Computed values

Task: estimate the r2SCAN result for the (0001) surface of Sc6WO12 (R-3) (ending in 3 O over 3 O and 3 Sc, from the bulk band edges).
Answer: electron affinity χ 3.41 eV

Task: estimate the r2SCAN result for the Ag2AlBO4(123) surface (I-4, No. 82) (top layer O, then Ag (out of AgO) and Ag, from the bulk band edges).
Answer: electron affinity χ 3.92 eV

Task: estimate the HSE06 result for the Pd(SO4)2(110) surface (C2/m, No. 12) (top layer O, then O and S, from the bulk band edges).
Answer: electron affinity χ 7.02 eV

Task: estimate the r2SCAN result for the (001) surface of BaRe2O8·H2O (P-1) (ending in 2 H over 2 O, from the bulk band edges).
Answer: electron affinity χ 2.87 eV

Q: What does r2SCAN give for the ferroelectric orthorhombic HfO2(110) surface (top layer 2 O, then O, from the bulk band edges)?
A: The electron affinity χ is 1.38 eV.
In experiments on HfO2 (phase not stated), the electron affinity is 2.7 eV.

Q: What does HSE06 give for the TeO3(01-12) surface (R-3c, No. 167) (top layer a half layer of O, then O and Te, from the bulk band edges)?
A: The electron affinity χ is 8.28 eV.

Q: What does r2SCAN give for the Be2Sn2As3P(11-1) surface (C2, No. 5) (top layer P, then BeSn, from the bulk band edges)?
A: The electron affinity χ is 4.23 eV.

Q: What does HSE06 give for the (11-20) surface of Zn2Mo3O8 (P63mc) (ending in O over half a plane of O and Mo, from the bulk band edges)?
A: The electron affinity χ is 3.37 eV.
Measurements on Zn2Mo3O8 (P63mc) find an electron affinity of 4.4 eV (film).

Task: estimate the HSE06 result for the NiMnP2O7(20-1) surface (C2, No. 5) (top layer O, then O, a half layer of NiMnP2O2 and O, from the bulk band edges).
Answer: electron affinity χ 3.44 eV

Q: What does r²SCAN+rVV10 give for the K2MoOCl5(100) surface (Pnma, No. 62) (top layer a half layer of O2Cl2, then Mo, 2 Cl, 2 K, Cl, 2 Cl, Cl, 2 K, 2 Cl, Mo and O2Cl2, from the bulk band edges)?
A: The electron affinity χ is 4.70 eV.

Q: What does HSE06 give for the LaY3O6(110) surface (Ia-3, No. 206) (top layer O, then YO, O and 2 La, from the bulk band edges)?
A: The electron affinity χ is -0.25 eV.

Q: What does r2SCAN give for the cotunnite-type CaF2(011) surface (top layer F, then F and Ca, from the bulk band edges)?
A: The electron affinity χ is 0.04 eV.

Q: What does HSE06 give for the β-SnSe(131) surface (top layer Sn, then Se, from the bulk band edges)?
A: The electron affinity χ is 4.14 eV.
Measurements on SnSe (orthorhombic (GeS-type, Pnma)) find an electron affinity of 4.03 eV ((100) face, photoemission plus optical absorption).

Task: estimate the r2SCAN result for the (001) surface of K2PbO2 (P-1) (ending in K over Pb, from the bulk band edges).
Answer: electron affinity χ 0.83 eV

Task: estimate the r²SCAN+rVV10 result for the TeSe2(001) surface (C2/m, No. 12) (top layer a half layer of Te, then Se, from the bulk band edges).
Answer: electron affinity χ 3.84 eV

Q: What does HSE06 give for the Ba2OTe(101) surface (P4/nmm, No. 129) (top layer Te, then Ba, from the bulk band edges)?
A: The electron affinity χ is 3.01 eV.